First-principles data

Crystal & Space group & System & observed & Functional & Remark & Result \\
\hline
HgPb$_{4}$Te$_{5}$ & I4/mmm & - & - & r2SCAN & doubtful: the average over energy may be far from the value at the Fermi level itself, and can even change the other way & N(E) within ~0.2 eV of E$_{F}$ 0.142 states/eV per atom \\
FeLaO$_{3}$ & Imma & biaxially strained by +1.6% in the (001) plane, cell otherwise fixed & unstrained FeLaO3 (Pnma): ordered moment 4.65 μB (for Fe, 43 K, neutron powder diffraction) & PBEsol & - & N(E) within ~0.2 eV of E$_{F}$ 0.558 states/eV per atom; electron spin polarization in an energy window around E$_{F}$ -60.56 %; largest on-site spin moment 2.588 μB \\
HfNi$_{4}$Si$_{4}$V & Cmmm & - & - & HSE06 & - & N(E) within ~0.2 eV of E$_{F}$ 0.260 states/eV per atom \\
Cu$_{3}$Ni$_{2}$Zr & P6/mmm & - & - & SCAN & doubtful: the average over energy may be far from the value at the Fermi level itself, and can even change the other way & N(E) within ~0.2 eV of E$_{F}$ 0.524 states/eV per atom \\
SnVS4 & P-3m1 & - & - & rVV10 & - & N(E) within ~0.2 eV of E$_{F}$ 0.400 states/eV per atom; electron spin polarization in an energy window around E$_{F}$ 90.19 %; largest on-site spin moment 1.151 μB; E$_{MCA}$ (positive: easy axis, negative: easy plane) -0.009 meV/atom; K$_{u}$ -0.071 MJ/m³; orbital magnetic moment of the most magnetic element -0.016 μB \\
AgFLaSb & P4/nmm & uniaxial [001] strain of -3% & - & PBEsol & - & N(E) within ~0.2 eV of E$_{F}$ 0.035 states/eV per atom; total energy per atom referenced to zero strain 2.573 meV/atom; axial stress under uniaxial loading (tensile positive) -1.211 GPa \\
Al$_{2}$Mg$_{3}$Pd$_{4}$ & P$\bar{3}$m1 & - & - & revTPSS & - & N(E) within ~0.2 eV of E$_{F}$ 0.360 states/eV per atom \\
CaPd$_{2}$Pt & P4/mmm & - & - & PBEsol & - & N(E) within ~0.2 eV of E$_{F}$ 0.922 states/eV per atom; Fermi velocity averaged over the Fermi surface 3.372 10⁵ m/s; Hill shear modulus 51.16 GPa; E$_{Hill}$ 136.3 GPa; elastic stiffness coefficient c$_{11}$ 180.5 GPa; elastic stiffness coefficient c$_{12}$ 106.9 GPa \\